Calculated properties

PBE predicts that monoclinic NbYO4 [P21/c] ((001) in-plane biaxial strain of +2.4%, no out-of-plane cell relaxation) has a calculated VBM–CBM gap of 2.10 eV. Experiment gives unstrained NbYO4 (monoclinic fergusonite, C2/c) a band gap of 4.56 eV (powder, 300 K, diffuse reflectance). SevenNet-0 (machine-learned potential) predicts that orthorhombic ZrTiCrN3 [Imm2] has a lowest q = 0 optical phonon frequency ν_opt (minus sign if imaginary) of 140.3 cm^-1. PBE gives tetragonal Sn4RuIn [I4/mcm] a lowest q = 0 optical phonon frequency ν_opt (minus sign if imaginary) of 22.31 cm^-1. AM05 predicts that tetragonal Ti2SrBaO6 [P4/mmm] (remark: doubtful) has a hole effective mass m_h* harmonically averaged over directions of 1.170 m₀. r2SCAN predicts that monoclinic Ni2Li7KO6 [C2/m] has a net spin moment of 0.00 μB per atom. PBEsol gives trigonal ordered Sn0.25Si0.75 [P3m1] (+1.6% axial strain along [11-20] at fixed cross-section) (remark: doubtful: it includes the strain energy of another functional's geometry) a ΔE vs. the undeformed cell of -0.173 meV/atom. PBEsol predicts that trigonal Nb2Zr3HfN6 [P3m1] ((0001) in-plane biaxial strain of +1%, no out-of-plane cell relaxation) (remark: doubtful) has a ΔE vs. the undeformed cell of 4.559 meV/atom. r2SCAN gives tetragonal ordered Mg0.5Zn0.5Cu3 [P4/mmm] (ε_biax = -1.6% in the (110) plane) a unit-cell edge length a of 3.680 Å, a unit-cell edge length c of 7.217 Å, a ρ_calc of 8.007 g/cc, a mean nearest-neighbor separation of 2.545 Å, a shortest Cu nearest-neighbour distance of 2.538 Å and a first-shell Cu bond distance (max.) of 2.639 Å. PET-OMAD-S+D3(BJ) (machine-learned potential) gives 6H-CdI2 [P-3m1] (ε_biax = -3% in the (0001) plane) (remark: without LO-TO splitting) a highest Γ-point phonon frequency of 164 cm^-1. PBEsol gives orthorhombic Nb2O5 [Pmm2] (ε_biax = +1.6% in the (010) plane) (remark: doubtful) a ΔE vs. the undeformed cell of 8.730 meV/atom. HSE06@PBE gives Ge4S2SeTe [Cm] (+3% uniaxial strain along [001], other dimensions held) a calculated VBM–CBM gap of 0.49 eV. PBEsol gives orthorhombic TaW2VO8 [Cmm2] an average volume per atom of 10.9 Å^3/atom. HSE03 predicts that hexagonal ordered In0.5Ga0.5S [P-6m2] has a calculated VBM–CBM gap of 1.75 eV. PBE predicts that a 2D form of GaNaI4 has an E_vac − E_VBM of 6.15 eV. PET-MAD-S 1.6 (machine-learned potential) predicts that tetragonal Nb4N5 [I4/m] (ε_biax = -1.5% in the (100) plane) has a ΔE vs. the undeformed cell of 9.044 meV/atom and a mean in-plane stress σ_∥ (positive = tensile) of -8.679 GPa. PBE predicts that hexagonal TaSiC2 [P63mc] has a DOS within ~0.2 eV of E_F of 0.350 states/eV per atom. PBEsol gives spinel MoNa2O4 (uniaxial strain ε = -1% along [001]) (remark: without LO-TO splitting) a highest Γ-point phonon frequency of 897 cm^-1. In the lab, unstrained MoNa2O4 (cubic spinel, Fd-3m) shows a highest zone-centre phonon of 888 cm⁻¹ (powder, 300 K, Raman spectroscopy). PET-OMat-S+D3(BJ) (machine-learned potential) gives CuInF4 [C2/m] (-1.6% biaxial strain in the (001) plane) a lowest q = 0 optical phonon frequency ν_opt (minus sign if imaginary) of 14.27 cm^-1. PBEsol gives rhombohedral Al4C3 ((11-20) in-plane biaxial strain of +4.5%, no out-of-plane cell relaxation) a static k value of 22.4. PBE predicts that a sheet of GeSSe (remark: doubtful) has an E_vac − E_VBM of 5.67 eV. PBE gives CoNiTe2 [R-3m] a DOS within ~0.2 eV of E_F of 0.879 states/eV per atom and an avg. Fermi velocity v_F of 4.355 10⁵ m/s. EAM (force field) predicts that L12 FePt3 (remark: not the ground state) has a G_Hill of 78.42 GPa, a VRH Young's modulus of 214.9 GPa, a c11 of 346.4 GPa, a c12 of 239.4 GPa, a c44 of 101.3 GPa and a Poisson's ratio (Voigt–Reuss–Hill average) of 0.370. PBEsol predicts that tetragonal MnMgO2 [P4/mmm] (lattice fixed to that of MgFeO2) has a mean nearest-neighbor separation of 1.989 Å and an average distance from the Mn site to its 4 nearest neighbors of 1.869 Å. PBEsol predicts that tetragonal CuNi3 [I4/mmm] has a net spin moment of 0.40 μB per atom.